Compound; Symmetry; System; Method; Remark; Volume [Å³ per atom]; experiment
Rb₄K₂OTe₂; I4/mmm; -; MS0; -; 37; -
TiPSe; Immm; -; r²SCAN+SOC; -; 17; -
Pb6HgSe7; I4/mmm; -; GFN1-xTB (tight binding); -; 26; -
L12 VRh₃; -; -2.4% uniaxial strain along [001]; HISS; -; 13; unstrained VRh3 (Pm-3m): volume = 13.55 Å³/atom (diffraction)
TiRuFeGe; F4̄3m; -; DFT-PBEsol; -; 13; -
SrAgIn2Ge; I4mm; -; rev-vdW-DF2; -; 25; -
InScTi₂Ag₂; I4mm; -; SevenNet-0 (machine-learned potential); -; 19; -
InGaPAs; R3m; -; DFT-HSE06; -; 24; -
Bi₂Sb₂S₂Te₃Se; Cm; -; SevenNet-0+D3(BJ) (machine-learned potential); -; 29; -
ordered Si₀.₅Ge₀.₂₅Sn₀.₂₅; P3m1; -2% biaxial strain in the (10-10) plane; PET-OMat-S (machine-learned potential); -; 24; -
SnSi5; P3m1; -; GFN1-xTB (tight binding); -; 23; -
BiNO2F6; Cmmm; -; PBEsol+D3(BJ); doubtful: it relaxed to a cell whose proportions differ from the given one's by over 8%; 14; -
Mg5S3SeTe; R3m; -; DFT-HSE06; -; 25; -
Ta₂Ti₂GeSi; P4mm; -; HSEsol; -; 15; -
W4S3Se5; P3m1; +2.4% biaxial strain in the (0001) plane; rVV10; -; 21; -
RuRhGa2; P4/mmm; -; BEEF-vdW; -; 14; -
wurtsalt ZnZrN2; P3m1; -; DFT-r2SCAN; -; 12; -
VMoGe₄; C2/m; -; DFT-r2SCAN; -; 15; -
RaPtBr₆; R3̄m; -; PBE0-1/3; -; 33; -
MgCd₇SSe₇; P3m1; -1.5% biaxial strain in the (0001) plane; mBEEF; -; 28; -
La₂CoSn; R3m; -; vdW-DF; -; 28; -
Ta2O5; Cmmm; at 3 GPa; DFT-HSE06; -; 14; Ta2O5 (Pmmm) at ambient pressure: volume = 12.73 Å³/atom (diffraction)
Sc₂SnSe₃S; Cm; -; r²SCAN+SOC; -; 26; -
NaYRuH₆; F4̄3m; -2.4% biaxial strain in the (111) plane; vdW-DF-cx; -; 9; -